Calculated properties

Q: What does r²SCAN+rVV10 give for MgSb2Zn2 (space group P-3m1, #164) (nonmagnetic calculation)?
A: The atomic volume is 23.1 Å³ per atom.

Q: What does DFT-r2SCAN give for NbO4Ru (space group C2/m, #12) (nonmagnetic calculation)?
A: The formation energy per atom is -2.03 eV atom⁻¹.

Task: estimate the DFT-r2SCAN result for B2MoNi (space group Pnma, #62).
Answer: density ρ 8.05 g/cc, decomposition energy ΔE_d (compound minus competing phases) -3 meV/atom, energy of cohesion 6.08 eV atom⁻¹ and Fermi-level density of states 0.28 per eV per atom

Experiment gives In0.25Ga0.75As (alloy, F-43m) a band gap of 1.18 eV (film, strained on GaAs, optical measurement).
Q: What does HSE06+D3 give for InGa3As4 (space group P-43m)?
A: The calculated bandgap energy is 1.16 eV.

Task: estimate the DFT-r2SCAN result for C8CuV15 (space group Cm, #8).
Answer: bulk modulus K 224 GPa

Q: What does DFT-r2SCAN give for GaNb8 (space group Fmmm, #69)?
A: The density ρ is 8.46 g/cc, the decomposition energy ΔE_d (compound minus competing phases) is 67 meV/atom, the energy of cohesion is 6.09 eV atom⁻¹ and the Fermi-level density of states is 0.87 per eV per atom.

Q: What does DFT-r2SCAN give for Li3Mo15Se19 (space group P21/m)?
A: The formation energy per atom is -0.70 eV atom⁻¹.

Task: estimate the DFT-r2SCAN result for Mn3Ge5Br16 (space group Cm) (remark: the magnetic order is undecided).
Answer: magnetic moment 0.21 μ_B/atom

Task: estimate the r²SCANh result for Cu2MgSnTe4 (space group I-42m, #121).
Answer: magnetic moment 0.00 μ_B/atom

Q: What does r²SCAN+rVV10 give for GePbS2 (space group P21/m, #11)?
A: The formation energy per atom is -0.43 eV atom⁻¹.

Task: estimate the HSE06, as a correction to r²SCAN+rVV10 result for the (101) surface of CrLaO3 (space group Pnma, #62).
Answer: HSE06 ionisation potential (IP) 4.06 eV and HSE06 electron affinity -0.36 eV

Q: What does r²SCAN+U give for O5SbV (space group C2/c, #15)?
A: The atomic volume is 13.8 Å³ per atom.

Task: estimate the DFT-r2SCAN result for Ir2V (space group P4/mmm, #123).
Answer: largest atomic magnetic moment 0.57 Bohr magnetons, volume magnetization μ_0M 0.00 T, magnitude of the spin polarisation P at the Fermi energy 0.00 % and energy of the lowest non-ferromagnetic order relative to the ferromagnetic state -5 meV per magnetic atom

Q: What does HSE06+D3 give for Cu3Se2TaTe2 (space group Cmm2, #35)?
A: The calculated min. direct gap is 2.32 eV, the calculated band gap with SOC is 1.69 eV, the density ρ is 7.06 g/cc and the decomposition energy ΔE_d (compound minus competing phases) is 36 meV/atom.

Q: What does a learned potential, on slabs that it relaxed and DFT didn't give for Al4Cu7Ga (space group P-1, #2)?
A: The mean surface energy γ of the equilibrium morphology (slabs relaxed by ML force field, not by DFT) is 1.432 J m-2, the percentage area of the dominant form in the equilibrium habit, from slabs optimised with a machine-learned interatomic potential and not DFT is 22 %, the Wulff shape flatness (MLIP-relaxed slabs, no DFT relaxation) is 1.04, the elongation of the Wulff construction from slabs optimized with a machine learning interatomic potential but not with DFT is 1.02 and the sphericity of the equilibrium crystal shape from slabs relaxed with a machine-learning potential rather than DFT is 0.92.

Task: estimate the r²SCAN+rVV10 result for Bi2Hg (space group P-3m1, #164).
Answer: modulus of rigidity (G) 12 GPa and modulus of elasticity in tension 30 GPa

Q: What does DFT-r2SCAN give for interstitial S in monoclinic tridymite (SiO2) (space group Cc) (remark: with the framework broken)?
A: The binding energy of a single interstitial S atom is -2.74 eV.

Q: What does rev-vdW-DF2 give for NbSe5 (space group C2/m, #12)?
A: The magnetic moment is 0.00 μ_B/atom.

Experiment gives Rh5Ti3 (Pbam) a volume of 14.24 Å³/atom (diffraction).
Q: What does DFT-r2SCAN give for Rh5Ti3 (space group Pbam, #55)?
A: The atomic volume is 14.3 Å³ per atom.

Task: estimate the DFT-r2SCAN result for OZr4 (space group Pm-3m, #221).
Answer: formation energy per atom -1.19 eV atom⁻¹

Task: estimate the DFT-r2SCAN result for Al12GaMg16 (space group I-43m, #217).
Answer: density ρ 2.27 g/cc, decomposition energy ΔE_d (compound minus competing phases) 31 meV/atom, energy of cohesion 2.53 eV atom⁻¹ and Fermi-level density of states 0.33 per eV per atom

Task: estimate the r²SCANh result for Ag40LuS32Sb7 (space group Cm, #8).
Answer: magnetic moment 0.00 μ_B/atom

When Na5O10P3 (C2/c) is measured, the volume is 13.08 Å³/atom (diffraction).
Q: What does DFT-r2SCAN give for Na5O10P3 (space group C2/c, #15)?
A: The atomic volume is 12.8 Å³ per atom.

Task: estimate the DFT-r2SCAN result for Ti3O4F (space group C2/m).
Answer: modulus of rigidity (G) 69 GPa and modulus of elasticity in tension 181 GPa